Q: What does r2SCAN+D3(BJ) give for Ca7Mg2SN5 (P1) (distant pair)?
A: The computed largest gap near EF is 1.149 eV and the computed HOMO-LUMO gap is 0.483 eV.

Q: What does DFT-LDA give for Al replacing Ge (site 4 of 6) in SnGe3Si (Cm) (sublattice concentration 1/18)?
A: The computed largest gap near EF is 0.267 eV and the computed HOMO-LUMO gap is 0.000 eV.

Task: estimate the DFT-LDA result for ScBiS3 (P21/m).
Answer: computed largest gap near EF 1.067 eV and computed HOMO-LUMO gap 1.067 eV

Q: What does HSE06 hybrid DFT give for MgCd3Se4 (P3m1)?
A: The computed largest gap near EF is 1.906 eV and the computed HOMO-LUMO gap is 1.906 eV.

Q: What does HSE06 hybrid DFT give for a neutral Rb monovacancy in RbKSb2S4 (C2) (32-site supercell)?
A: The computed largest gap near EF is 2.140 eV and the computed HOMO-LUMO gap is 0.000 eV.

Task: estimate the HSE06 hybrid DFT result for Cr replacing Ni in trirutile NiTa2O6 (with 25% chromium) (remark: doubtful: the moment doesn't fit the electron count, so bands are partly filled on this k-mesh).
Answer: computed largest gap near EF 2.889 eV, computed HOMO-LUMO gap 0.000 eV, net spin magnetization integrated over the cell 9 μB and max. atomic spin moment ms 2.884 μB

Task: estimate the HSE06 hybrid DFT result for Pb5Sn3S4Se4 (Pmm2).
Answer: computed largest gap near EF 0.968 eV and computed HOMO-LUMO gap 0.968 eV

Task: estimate the HSE06 hybrid DFT result for Au replacing Al in Rh2O3(II)-type Al2O3 (sublattice concentration 1/16).
Answer: computed largest gap near EF 2.738 eV, computed HOMO-LUMO gap 2.358 eV, net spin magnetization integrated over the cell 2 μB and max. atomic spin moment ms 0.941 μB
In experiments on undoped Al2O3 (α, R-3c), the band gap is 8.7 eV (single crystal).

Task: estimate the r2SCAN+D3(BJ)+SOC result for TiSn2S2Se4 (Cm).
Answer: computed largest gap near EF 0.267 eV and computed HOMO-LUMO gap 0.267 eV

Task: estimate the HSE06 hybrid DFT result for N substituting for O (next to 1 Cd and 3 Zn) in CdZn5O6 (C222) (1 in 12).
Answer: computed largest gap near EF 1.357 eV, computed HOMO-LUMO gap 1.357 eV, net spin magnetization integrated over the cell 1 μB and max. atomic spin moment ms 0.620 μB

Task: estimate the HSE06 hybrid DFT result for Ge substituting for P in ZnSnPSb (Cc) (1 in 8).
Answer: computed largest gap near EF 0.585 eV and computed HOMO-LUMO gap 0.000 eV

Task: estimate the HSE06 hybrid DFT result for K replacing Sr in SrLa2SnO6 (R-3) (sublattice concentration 1/4).
Answer: computed largest gap near EF 5.337 eV and computed HOMO-LUMO gap 0.000 eV

Q: What does PBE0 give for a neutral Sb antisite on the Ag site in Fr3K2AgSb2 (R-3m) (32-site supercell) (remark: doubtful)?
A: The computed largest gap near EF is 0.961 eV and the computed HOMO-LUMO gap is 0.961 eV.

Task: estimate the HSE06 hybrid DFT result for Au replacing Cd in orthorhombic CdP2 (with 25% gold).
Answer: computed largest gap near EF 1.576 eV and computed HOMO-LUMO gap 0.000 eV
Experimentally, undoped CdP2 (phase not stated) has a band gap of 2.02 eV.

Task: estimate the r2SCAN+D3(BJ) result for Ge replacing Bi in Mg2BiPO6 (Cmcm) (sublattice concentration 1/4).
Answer: computed largest gap near EF 1.639 eV and computed HOMO-LUMO gap 1.639 eV

Q: What does DD-r2SCANH give for Co replacing Cu in Cu2CrGaO4 (C2/m) (sublattice concentration 1/8)?
A: The computed largest gap near EF is 1.829 eV, the computed HOMO-LUMO gap is 1.829 eV, the net spin magnetization integrated over the cell is 2 μB and the max. atomic spin moment ms is 2.602 μB.
Experimentally, CuGa0.5Cr0.5O2 (alloy, rhombohedral delafossite, R-3m) has a band gap of 2.79 eV (film, 300 K, UV-Vis transmittance).

Task: estimate the DSH result for O substituting for Cl (site 3 of 3) in AtCl3 (Cmc21) (1 in 24) (remark: doubtful).
Answer: computed largest gap near EF 2.522 eV

Q: What does PBEsol0+SOC give for Pb6SnS3Se4 (P1) (remark: doubtful: the k-mesh, or the interpolation on it, may be too coarse)?
A: The computed largest gap near EF is 0.326 eV and the computed HOMO-LUMO gap is 0.326 eV.

Task: estimate the HSE06 hybrid DFT result for Te substituting for Se (site 3 of 4) in a sheet of PtSSe (1 in 12).
Answer: computed largest gap near EF 2.036 eV and computed HOMO-LUMO gap 2.036 eV

Q: What does HSE06+D3(BJ) give for In4Se3S (Pmm2)?
A: The computed largest gap near EF is 1.269 eV and the computed HOMO-LUMO gap is 1.269 eV.

Task: estimate the HSE06 hybrid DFT result for tetragonal YNbO4.
Answer: computed largest gap near EF 5.575 eV and computed HOMO-LUMO gap 5.575 eV
When YNbO4 (monoclinic fergusonite, C2/c) is measured, the band gap is 4.56 eV (powder, 300 K, diffuse reflectance).

Q: What does revPBE0 give for InGa3P3As (Amm2)?
A: The computed largest gap near EF is 2.459 eV and the computed HOMO-LUMO gap is 2.459 eV.

Q: What does BEEF-vdW give for Se replacing S in BeAg2GeS4 (I-4) (with 5% selenium)?
A: The computed largest gap near EF is 1.615 eV and the computed HOMO-LUMO gap is 1.615 eV.

Q: What does HSE06 hybrid DFT give for a neutral C-on-Si antisite (site 1 of 3) in TiSi5C6 (R3) (48-atom cell) (remark: doubtful: the cell isn't fully relaxed)?
A: The computed largest gap near EF is 2.708 eV and the computed HOMO-LUMO gap is 2.708 eV.

Q: What does revTPSS give for Ag2SnTe3 (Fdd2)?
A: The computed largest gap near EF is 0.507 eV and the computed HOMO-LUMO gap is 0.051 eV.
Experimentally, Ag2SnTe3 (phase not stated) has a band gap of 0.08 eV (electrical).

Q: What does SCAN0 give for a neutral P antisite on the Sb site (next to 3 Al and 1 Ga) in GaAl2PSb2 (P3m1) (54-site supercell)?
A: The computed largest gap near EF is 1.246 eV and the computed HOMO-LUMO gap is 1.246 eV.

Task: estimate the HSE06 hybrid DFT result for a neutral Mg monovacancy (site 2 of 2) in Mg2SnSiN4 (P21) (32-site supercell).
Answer: computed largest gap near EF 1.547 eV, computed HOMO-LUMO gap 1.234 eV, net spin magnetization integrated over the cell 2 μB and max. atomic spin moment ms 0.604 μB

Task: estimate the r2SCAN meta-GGA result for a neutral Se monovacancy (site 3 of 3) in Mg4Zn4S5Se3 (P3m1) (48-site supercell).
Answer: computed largest gap near EF 1.929 eV and computed HOMO-LUMO gap 1.929 eV

Q: What does r2SCAN meta-GGA give for Cd2ZnSSe2 (Cmc21)?
A: The computed largest gap near EF is 1.484 eV and the computed HOMO-LUMO gap is 1.484 eV.

Q: What does HSE06 hybrid DFT give for Gd2Nb2PO7 (P1) (far pair)?
A: The computed largest gap near EF is 2.270 eV, the computed HOMO-LUMO gap is 2.270 eV, the net spin magnetization integrated over the cell is 28 μB and the max. atomic spin moment ms is 6.851 μB.

Q: What does HSE06+D3(BJ) give for a neutral Bi-on-In antisite (site 3 of 3) in BiIn3Sb2Te9 (P1) (30-atom cell)?
A: The computed largest gap near EF is 0.347 eV and the computed HOMO-LUMO gap is 0.347 eV.

Task: estimate the HSE06 hybrid DFT result for a neutral Cs monovacancy in Cs2NbOCl5 (I4mm) (36-site supercell).
Answer: computed largest gap near EF 3.148 eV, net spin magnetization integrated over the cell 1 μB and max. atomic spin moment ms 0.252 μB